Calculated properties

compound & symmetry & system & method & theoretical direct gap E_g,dir [eV] & experiment \\
\hline
Hf₂Se₃S & - & 2D slab, +0.8% uniaxial strain along a shortest lattice vector & revTPSS & 0.707 & - \\
Ba₂SnTiO₆ & P4/mmm & started as P4/mmm & PBE & 2.681 & - \\
CdSnO₂ & P4mm & - & PBEsol+D3 & 1.167 & - \\
InB2N3 & Cm & - & PBE0@PBE & 4.388 & - \\
molybdenum(IV) selenide & - & 2D slab & HSEsol & 1.944 & - \\
InNbO4 & P-4m2 & - & GW (G0W0 from PBE) & 3.385 & - \\
pyrite-type HAlO₂ & - & started as P213 & mBJ & 7.176 & - \\
Pb₃ZrSn₂O₉ & Pmm2 & -0.5% biaxial strain in the (001) plane & PBEsol & 2.111 & - \\
Sn3SSe5 & P3m1 & -2% biaxial strain in the (0001) plane & LDA & 0.629 & unstrained Sn3SSe5 (alloy, P-3m1): optical gap = 1.41 eV (300 K, piezoreflectance) \\
W₃TeO₁₂ & Cm & at 5 GPa & HSE06@PBE & 2.946 & - \\
CsSnClIBr & P4/mmm & - & GLLB-SC & 0.734 & - \\
YSc₆InN₈ & Cmmm & +4.5% biaxial strain in the (001) plane & HSE06 & 1.331 & - \\
Sr₂ZrTiO₆ & Pmm2 & - & HSE03 & 4.209 & - \\
Ta₃VO₁₀ & Pm & on the lattice of Ta3NbO10 & PBE & 1.187 & - \\
GeO2 & P6222 & on the lattice of TiO2 & HSEsol & 3.299 & unstrained GeO2 (rutile, P42/mnm): band gap = 4.68 eV \\
Ga5YN6 & Cm & - & HSE06@PBE & 3.003 & - \\
barium titanium oxide & Amm2 & -0.5% biaxial strain in the (001) plane & HSE03 & 4.056 & unstrained BaTiO3 (tetragonal, P4mm): smallest direct gap = 3.05 eV (single crystal, 298 K, from k^2 extrapolation, optical absorption edge) \\
Zn₂SSe & R3m & - & PBEsol+D3(BJ) & 1.540 & - \\
InGaPAs & Pm & - & PBEsol+D3 & 0.286 & - \\
6H-SiC & P63mc & - & PBE0 & 4.883 & SiC (cubic, F-43m): smallest direct gap = 6.0 eV (300 K) \\
LuTaN2F2 & P-4m2 & - & PBE+rVV10L & 2.402 & - \\
anatase-type zirconium oxide & - & - & revTPSS & 4.231 & ZrO2 (monoclinic, P21/c): smallest direct gap = 5.3 eV (electron energy loss spectroscopy) \\
lithium bismuthate & R3̄c & - & HSE06 & 1.759 & LiBiO3 (Pccn): optical gap = 1.63 eV (diffuse reflectance) \\
In₃AlO₆ & Cm & - & HSE06@PBE & 2.446 & - \\